Task: estimate the r²SCAN result for Y3Tl2C2 (space group R-3m).
Answer: net moment 0.00 μB per atom

Q: What does HSE give for Mg2S2Cl3 (space group P-1)?
A: The calculated least direct gap is 3.16 eV.

Q: What does a learned potential, on a structure that the potential relaxed and DFT didn't give for CaTi12O7 (space group Pm)?
A: The volume by a learned potential, on a structure that it relaxed and DFT didn't is 13.18 Å³ per atom, the formation energy by a learned potential, on a structure that it relaxed and DFT didn't is -2.003 eV per atom and the energy above rivals by a learned potential, on a structure that it relaxed and DFT didn't is 86 meV per atom.

Q: What does HSE give for Sr7ZnMn16F48 (space group P31m) (remark: the magnetic order is undecided)?
A: The net moment is 0.56 μB per atom.

Q: What does r2SCAN, with faces that a learned potential relaxed and DFT didn't give for YTaSb2O7 (space group C222_1)?
A: The formation energy of a 5 nm particle, from slabs that a learned potential relaxed and DFT didn't is -2.380 eV per atom.

Task: estimate the r2SCAN+rVV10 result for Li3TaSe4 (space group I-42m).
Answer: density 4.35 g/cm³ and cohesive energy 4.13 eV/atom

Task: estimate the HSEsol result for Ba23CdIn16P32 (space group P2) (spin-paired calculation).
Answer: calculated band gap 1.63 eV

Q: What does r2SCAN+rVV10 give for SrMgTe2 (space group P-3m1)?
A: The volume is 31.3 Å³ per atom.

Q: What does r²SCAN give for K2ZnSb(SH)S3 (space group P-1)?
A: The energy of formation is -0.92 eV per atom.

Task: estimate the r2SCAN+rVV10 result for CaYZnSbO6 (space group Pc).
Answer: density 5.81 g/cm³, energy above competing phases 16 meV/atom and cohesive energy 5.46 eV/atom

Task: estimate the GGA-PBEsol result for BaSrGeO4 (space group P2_12_12_1).
Answer: shear modulus 41 GPa and Young's modulus 105 GPa

Task: estimate the r²SCAN result for the (11-2) surface of Ca24Mg7PtO32 (space group C2/m).
Answer: surface energy 1.34 J/m²

Task: estimate the r2SCAN+U result for Co2Ga4O9 (space group C2/m).
Answer: energy of formation -1.82 eV per atom

Task: estimate the r²SCAN result for the (111) surface of Mg3Rh2Pd2Pb (space group P4/mmm).
Answer: work function 4.11 eV

Task: estimate the HSE result for Ba4Fe6O12(SeO4) (space group I-43m).
Answer: calculated least direct gap 4.45 eV and calculated band gap with spin-orbit coupling 4.44 eV

Task: estimate the r²SCAN result for KBaCeTaO6 (space group F-43m).
Answer: density 6.49 g/cm³, energy above competing phases 15 meV/atom and cohesive energy 6.38 eV/atom

Q: What does r2SCAN+rVV10 give for Th2InSb (space group Fm-3m)?
A: The energy of formation is -0.48 eV per atom.

Q: What does r²SCAN give for A15 Fe (space group Pm-3n)?
A: The volume is 12.0 Å³ per atom.
As measured, Fe (Im-3m) has a volume of 11.76 Å³/atom (298 K, diffraction).

Task: estimate the a fit to the RPA's screening (on r2SCAN's bands) result for LiMgGeO2(BO3) (space group Pbam).
Answer: inverse range of the screening 1.47 Å⁻¹

Task: estimate the r²SCAN result for Mo2N3 (space group Cm).
Answer: net moment 0.00 μB per atom

Task: estimate the r²SCAN result for the (103) surface of ScIr2Si2 (space group I4/mmm).
Answer: surface energy 1.89 J/m²

Q: What does r2SCAN+rVV10 give for GdBi31O16Se32 (space group P4mm) (remark: the magnetic order is undecided)?
A: The largest atomic moment is 6.88 μB, the magnetisation is 0.04 T and the lead of parallel spins over the best other order is 0.0 meV per magnetic atom.

Q: What does r2SCAN+rVV10 give for Pb3MgSe4 (space group R-3m)?
A: The shear modulus is 29 GPa and the Young's modulus is 75 GPa.

Q: What does r²SCAN give for the (021) surface of YScS3 (space group Cmcm)?
A: The surface energy is 0.70 J/m².